Simulation summary

According to r²SCAN+rVV10, a nickel atom occupying an aluminum lattice site (site 2 of 3) in Al6Ga2Sr in No. 123 (sublattice concentration 1/24) (remark: doubtful) has a density of states N(E) averaged over approximately E_F ± 0.4 eV of 0.376 states/eV per atom.
According to DFT (PBEsol), an oxygen atom occupying a nitrogen lattice site (next to 3 Mg, 2 Ta and 1 Ti) in TiTa3Mg4N8 in No. 166 (sublattice concentration 1/16) has a density of states N(E) averaged over approximately E_F ± 0.4 eV of 0.279 states/eV per atom.
According to r2SCAN meta-GGA, a neutral Nb vacancy in NbVB in I4/mmm (30-atom cell) has a density of states N(E) averaged over approximately E_F ± 0.4 eV of 0.482 states/eV per atom.
According to r2SCAN meta-GGA, a molybdenum atom occupying a vanadium lattice site in VCa2N3 in No. 36 (sublattice concentration 1/6) has a net spin magnetic moment per cell of 1 μB and a largest local spin magnetic moment μ_spin of 0.289 μB.
According to DFT (PBEsol), an ultrathin sheet of TiS3 has an E_vac − E_VBM of 5.39 eV.
At the M06-SX level, Rb3K2AuBi2 in R-3m shows a calculated largest eigenvalue gap in the neighborhood of the Fermi level of 0.724 eV and a calculated E_LUMO − E_HOMO of 0.724 eV.
According to vdW-DF, Co2B in I4/mcm has a density of states N(E) averaged over approximately E_F ± 0.4 eV of 1.050 states/eV per atom, an electron spin polarization in an energy window around E_F of -50.45 % and a largest local spin magnetic moment μ_spin of 0.966 μB. Experiment gives it an ordered moment of 0.76 μB (tetragonal I4/mcm, for Co, magnetization).
According to DFT (PBEsol), Co8NbZr3 in No. 160 has an enthalpy of formation of -0.32 eV/atom.
At the HSE06 hybrid DFT level, Zn5NbHf4(101) in No. 123 (6.5 Å thick) shows an electron work function of 4.07 eV.
According to HSE06 hybrid DFT, a (100) film of BaAuSn (about 10 Å thick (on the ordered crystal's own axes), with Pb for the outermost Sn) has an electron work function of 3.14 eV.
According to r2SCAN meta-GGA, a rhenium atom occupying a molybdenum lattice site (next to 2 V and 6 W) in Mo6W5V in No. 71 (sublattice concentration 1/12) has a density of states N(E) averaged over approximately E_F ± 0.4 eV of 0.461 states/eV per atom.
According to DFT (PBEsol), a zinc atom occupying a gallium lattice site in GaMnCu2Se4 in No. 121 (sublattice concentration 1/4) has an a of 5.555 angstrom, a unit-cell edge length c of 10.98 angstrom, a mean distance between the dopant and its 4 nearest neighbours of 2.434 angstrom and a per-atom volume change ΔV/V_0 of -0.540 %.